Mo5W [C2/m] (in the Mn5W lattice) was studied in DFT-PBEsol (remark: without LO-TO splitting), where its highest Γ-point phonon frequency equals 459 cm-1.
InGaAlP3 [Imm2] was studied in DFT (LDA), where its calculated minimum vertical band gap equals 1.313 eV.
Os2AlInO8 [P-1] was studied in MACE-MPA-0 (machine-learned potential), where its bulk elastic modulus equals 187 GPa.
ordered Zn0.5Hg0.5Se [P-4m2] was studied in hybrid DFT (HSE06) (remark: doubtful: it includes the strain energy of another functional's geometry), where its E_mix (ref. ZnSe and HgSe, both F-43m) equals 15.64 meV per atom.
V9Ti2Re [Cmmm] (+2% isotropic strain within the (010) plane) was studied in DFT (LDA), where its electronic density of states near the Fermi level (within about 0.4 eV) equals 1.535 states/eV per atom.
LaCu4In [F-43m] (+2% isotropic strain within the (001) plane) was studied in DFT (r2SCAN) (remark: without LO-TO splitting), where its highest Γ-point phonon frequency equals 206 cm-1.
Within r2SCAN0, 2H-AgAlO2 (+2% isotropic strain within the (0001) plane) is found to have a calculated minimum vertical band gap of 5.286 eV.
InGaAlBP4 [I-4] was studied in PBE0, where its calculated minimum vertical band gap equals 2.450 eV.
Within DFT (r2SCAN), BaMn2Sb2 [Fmmm] (remark: doubtful: it relaxed to a cell whose proportions differ from the given one's by over 8%) is found to have a net magnetic moment μ of 1.9 μB/atom.
rock-salt InAs [Fm-3m] was studied in vdW-DF3-opt2, where its volume per atom equals 23 Å³/atom. When InAs (F-43m) is measured, the volume is 27.79 Å³/atom (diffraction).
Within PET-OMAD-S (machine-learned potential), MgCdZnS3 [P63mc] (remark: without LO-TO splitting) is found to have a highest Γ-point phonon frequency of 394 cm-1.
In2GaAl3P6 [C222] was studied in DFT (r2SCAN), where its minimum optical phonon frequency ω_min at the Γ point (imaginary modes negative) equals 78.82 cm-1, its isotropic average of the lattice thermal conductivity tensor at 300 K equals 29.57 W m⁻¹ K⁻¹ and its average κL at 300 K (isotopically pure) equals 29.77 W m⁻¹ K⁻¹.
Ag2Ga2S3Te [C2] (+1.5% isotropic strain within the (001) plane) was studied in hybrid DFT (HSE06), where its longest Te–X distance (X = first-shell neighbor) equals 2.782 angstrom and its strain perpendicular to the (001) plane equals -1.574 %.
Within DFT-PBEsol, ZrNb2Al [P4/mmm] is found to have an elastic tensor component C33 of 233.3 GPa, an elastic tensor component C44 of 66.27 GPa, a directionally averaged bare plasma frequency of 4.609 eV, a ħω_p,ab of 4.655 eV, an unscreened plasma frequency along c of 4.517 eV and a product of resistivity and electron mean free path, averaged over directions of 9.709 10⁻¹⁶ Ω m².
ScAuAg [I4mm] (under uniaxial strain of -2% in the [110] direction) was studied in hybrid DFT (HSE06), where its minimum optical phonon frequency ω_min at the Γ point (imaginary modes negative) equals 107.7 cm-1.
Within DFT (r2SCAN), CsRbMg2Sb2 [P4mm] is found to have a volume per atom of 36 Å³/atom.
Within LAK, BeHgZnS3 [Imm2] (remark: doubtful: it includes the strain energy of another functional's geometry) is found to have a formation enthalpy of -0.7 eV/atom.
Within DFT (r2SCAN), SrMoO4 [P21/m] is found to have an ω_max(Γ) of the simulation cell of 923.7 cm-1.
Within rVV10, Ge2P2Te5 [P-3m1] is found to have a minimum optical phonon frequency ω_min at the Γ point (imaginary modes negative) of -113.5 cm-1.
Li2NaInCl6 [R3] (-2.4% (10-10) biaxial strain, out-of-plane dimension fixed) was studied in DFT-PBEsol, where its E(ε) − E(0) equals 5.102 meV per atom and its average in-plane stress (tensile positive) equals -1.670 GPa.
Within hybrid DFT (HSE06), ScCu2Ga [P4/mmm] is found to have a bulk elastic modulus of 92 GPa.
Within DFT (r2SCAN), ordered ZnSe0.625Te0.375 [P3m1] is found to have an electron band mass of 0.13 m_0.
Ba5Bi2OSe [P4/mmm] (in the Ba5Bi2OTe lattice) was studied in DFT (r2SCAN), where its calculated band gap equals 0.9 eV.
Cs2NaTaSe4 [I-42m] was studied in PBEsol+SOC, where its calculated band gap equals 2.0 eV.
Hf2TiNi [P4mm] was studied in MACE-MPA-0 (machine-learned potential), where its minimum optical phonon frequency ω_min at the Γ point (imaginary modes negative) equals 87.45 cm-1.
Within HSE12+SOC, LiAl2 [Fm-3m] is found to have an electronic density of states near the Fermi level (within about 0.2 eV) of 0.296 states/eV per atom and an avg. Fermi velocity vF of 13.72 10⁵ m/s.
Within hybrid DFT (HSE06), B2 KH (-1.2% isotropic strain within the (001) plane) is found to have a calculated band gap of 3.2 eV.
SrTiN2 [R-3m] was studied in DFT (LDA), where its formation enthalpy equals -1.5 eV/atom.
NaLiCdTiO4 [I-4] was studied in DFT-PBEsol (remark: doubtful: the cell and its end members may not have kept one structure), where its E_mix (ref. Na2CdTiO4 and Li2CdTiO4, both I-4) equals -1.486 meV per atom.
Within DFT (LDA), CsLi2Cl3 [P-4m2] is found to have a volume per atom of 23 Å³/atom.
Within MACE-MPA-0 (machine-learned potential), Li2SOH2 [Pmn21] is found to have an arithmetic mean of the Voigt and Reuss shear moduli of 15.56 GPa, an E_VRH of 39.75 GPa, an ω_max(Γ) of the simulation cell of 3651 cm-1, an E_mix (ref. LiOH and LiSH, both Ama2) of 56.31 meV per atom, a Voigt-Reuss-Hill Poisson ratio ν_VRH of 0.277 and a polycrystalline longitudinal elastic wave velocity vl of 5.820 km s⁻¹.
Within HSE03, Cu2ZnSnSe4 [I-42m] is found to have a calculated band gap of 0.4 eV. In the lab, Cu2ZnSnSe4 (kesterite) shows a band gap of 1.0 eV (direct).